Calculations on Cs3MnH5 (space group I4/mcm) with r2SCAN (remark: without LO-TO splitting) yield a maximum zone-center phonon frequency (no LO-TO splitting) of 1364 cm-1. With r2SCAN, we obtain for tetragonal Ni3P (remark: without LO-TO splitting) a maximum zone-center phonon frequency (no LO-TO splitting) of 423 cm-1. With r2SCAN, we obtain for Mo6Ni6C (space group Fd-3m) (remark: without LO-TO splitting) a maximum zone-center phonon frequency (no LO-TO splitting) of 568 cm-1. With r2SCAN+rVV10, we obtain for PuO2(SeO3) (space group P2_1/m) (remark: has imaginary modes; without LO-TO splitting) a maximum zone-center phonon frequency (no LO-TO splitting) of 972 cm-1. Calculations on Sr3Fe2TeO9 (space group P-3m1) with r2SCAN+U (remark: without LO-TO splitting) yield a maximum zone-center phonon frequency (no LO-TO splitting) of 786 cm-1. With r2SCAN+rVV10, we obtain for TbZrSb (space group I4/mmm) (remark: has imaginary modes; without LO-TO splitting) a maximum zone-center phonon frequency (no LO-TO splitting) of 218 cm-1. Calculations on Sn2O(C4O4)·H2O (space group C2/m) with r2SCAN+rVV10 (remark: without LO-TO splitting) yield a maximum zone-center phonon frequency (no LO-TO splitting) of 3148 cm-1. Calculations on Ba3AgUS6 (space group R-3c) with r2SCAN+rVV10 (remark: without LO-TO splitting) yield a maximum zone-center phonon frequency (no LO-TO splitting) of 355 cm-1. Calculations on Mg3NiO4 (space group Pm-3m) with r2SCAN+U (remark: without LO-TO splitting) yield a maximum zone-center phonon frequency (no LO-TO splitting) of 537 cm-1. With r2SCAN, we obtain for ZrSb(PO4)3 (space group R3c) (remark: has imaginary modes; without LO-TO splitting) a maximum zone-center phonon frequency (no LO-TO splitting) of 1292 cm-1. With r2SCAN, we obtain for Mg6GaO8 (space group Fm-3m) (remark: without LO-TO splitting) a maximum zone-center phonon frequency (no LO-TO splitting) of 571 cm-1. With r2SCAN+U, we obtain for Ba4LaMn3O12 (space group R-3m) (remark: without LO-TO splitting) a maximum zone-center phonon frequency (no LO-TO splitting) of 742 cm-1. Calculations on Bi2CoTiO6 (space group P2_1/c) with r2SCAN+U (remark: has imaginary modes; without LO-TO splitting) yield a maximum zone-center phonon frequency (no LO-TO splitting) of 653 cm-1. With r2SCAN, we obtain for GaO (space group P4_12_12) (remark: without LO-TO splitting) a maximum zone-center phonon frequency (no LO-TO splitting) of 815 cm-1. With r2SCAN, we obtain for K2SrP2O7 (space group P2_1/c) (remark: without LO-TO splitting) a maximum zone-center phonon frequency (no LO-TO splitting) of 1190 cm-1. With r2SCAN, we obtain for CaB4O7 (space group Pmn2_1) (remark: without LO-TO splitting) a maximum zone-center phonon frequency (no LO-TO splitting) of 1344 cm-1. With r2SCAN, we obtain for Cu2C2N3H2Cl2 (space group Imma) (remark: has imaginary modes; without LO-TO splitting) a maximum zone-center phonon frequency (no LO-TO splitting) of 3286 cm-1. With r2SCAN, we obtain for Mg2Al17 (space group R-3m) (remark: without LO-TO splitting) a maximum zone-center phonon frequency (no LO-TO splitting) of 438 cm-1. Calculations on K3Sc3SnS8 (space group R-3m) with r2SCAN (remark: without LO-TO splitting) yield a maximum zone-center phonon frequency (no LO-TO splitting) of 342 cm-1. With r2SCAN, we obtain for Sr2LaNbN4 (space group Pmn21) (remark: without LO-TO splitting) a maximum zone-center phonon frequency (no LO-TO splitting) of 766 cm-1. Calculations on SrSi7P10 (space group P1) with r2SCAN (remark: without LO-TO splitting) yield a maximum zone-center phonon frequency (no LO-TO splitting) of 523 cm-1. Calculations on PuBr3-type NdBr3 with r2SCAN+rVV10 (remark: without LO-TO splitting) yield a maximum zone-center phonon frequency (no LO-TO splitting) of 173 cm-1. Calculations on Sr5Ga2F16 (space group Ccce) with r2SCAN (remark: without LO-TO splitting) yield a maximum zone-center phonon frequency (no LO-TO splitting) of 585 cm-1. Calculations on CaCoSi4O10 (space group Ccce) with r2SCAN+U (remark: without LO-TO splitting) yield a maximum zone-center phonon frequency (no LO-TO splitting) of 1287 cm-1. Calculations on BaNb8O14 (space group Pbam) with r2SCAN (remark: without LO-TO splitting) yield a maximum zone-center phonon frequency (no LO-TO splitting) of 731 cm-1. With r2SCAN+rVV10, we obtain for half-Heusler LiCdSb (remark: without LO-TO splitting) a maximum zone-center phonon frequency (no LO-TO splitting) of 245 cm-1. Calculations on Li2(OH)I (space group Pnma) with r2SCAN (remark: without LO-TO splitting) yield a maximum zone-center phonon frequency (no LO-TO splitting) of 3691 cm-1. With r2SCAN, we obtain for CrB-type YSi (space group Cmcm) (remark: without LO-TO splitting) a maximum zone-center phonon frequency (no LO-TO splitting) of 339 cm-1. With r2SCAN, we obtain for LaGaF6 (space group Fm-3m) (remark: has imaginary modes; without LO-TO splitting) a maximum zone-center phonon frequency (no LO-TO splitting) of 626 cm-1. Calculations on K2Pd(CN)4 (space group P2_1/c) with r2SCAN (remark: without LO-TO splitting) yield a maximum zone-center phonon frequency (no LO-TO splitting) of 2213 cm-1. With r2SCAN, we obtain for Pb2ZrTiO6 (space group I4mm) (remark: has imaginary modes; without LO-TO splitting) a maximum zone-center phonon frequency (no LO-TO splitting) of 809 cm-1. Calculations on HTT La2CuO4 with r2SCAN (remark: has imaginary modes; without LO-TO splitting) yield a maximum zone-center phonon frequency (no LO-TO splitting) of 691 cm-1. Experiment gives La2CuO4 (Cmce) a highest zone-centre phonon of 684 cm⁻¹ (10 K, infrared reflectance with Kramers-Kronig analysis).